DFT results

With SevenNet-l3i5 (machine-learned potential), we obtain for CuPt-ordered In0.5Ga0.5Sb in R3m a volume per atom of 33.3 Å³/atom. Calculations on ordered In0.8Al0.2Sb in R3m with PET-OMat-S (machine-learned potential) yield a volume per atom of 35.2 Å³/atom. In the lab, unstrained Mo1 Pt2 Si3 (Pmc21) shows a volume of 14.57 Å³/atom (293 K, diffraction). Calculations on Mo1 Pt2 Si3 in Pmc21 (under uniaxial strain of +2% in the [100] direction) with r²SCAN yield a volume per atom of 14.9 Å³/atom. With PBE+D3(BJ), we obtain for Al1 B3 N4 in P-6m2 (at a pressure of 4 GPa) a volume per atom of 9.4 Å³/atom. Calculations on Co1 Ni1 O2 in P2/m with GGA-PBE yield a volume per atom of 9.3 Å³/atom. When LuTe (Fm-3m) is measured, the volume is 26.48 Å³/atom (diffraction). With PET-OMAD-S (machine-learned potential), we obtain for B1 LuTe a volume per atom of 27.1 Å³/atom. Calculations on ScGaSb2 in R-3m with GGA-PBEsol yield a volume per atom of 23.9 Å³/atom. Calculations on Hf2 N3 Ti1 in I4/mmm with GGA-PBE yield a volume per atom of 11.2 Å³/atom. In experiments on ZrRuSi (P-62m), the volume is 15.78 Å³/atom (diffraction). With revTPSS, we obtain for ZrRuSi in P-62m a volume per atom of 15.7 Å³/atom. With r²SCAN, we obtain for HfGe3O8 in Immm a volume per atom of 10.2 Å³/atom. With GGA-PBEsol, we obtain for ordered Hf0.5Zr0.5O2 in Pc (ε_biax = -1.5% in the (001) plane) a volume per atom of 10.8 Å³/atom. Calculations on Al1 Cd1 In1 O4 in R3m (ε_biax = +1.5% in the (0001) plane) with DFT-LDA yield a volume per atom of 12.2 Å³/atom. With GGA-PBE, we obtain for As1 Cr1 Fe1 in P-62m (remark: not the ground state) a volume per atom of 13.0 Å³/atom. In experiments on unstrained Fe3 Ge1 (P63/mmc), the volume is 12.21 Å³/atom (diffraction). Calculations on Fe3 Ge1 in Pm-3m (under uniaxial strain of -1.5% in the [110] direction) with r²SCAN (remark: doubtful) yield a volume per atom of 12.3 Å³/atom. Measurements on unstrained Ta2C (P-3m1) find a volume of 13.77 Å³/atom (293 K, diffraction). Calculations on alpha-Ta2C in P-3m1 (+1% biaxial strain in the (0001) plane) with GGA-PBEsol yield a volume per atom of 13.8 Å³/atom. With AM05, we obtain for Ge1 Pd1 Pt3 Si3 in Pm a volume per atom of 15.0 Å³/atom.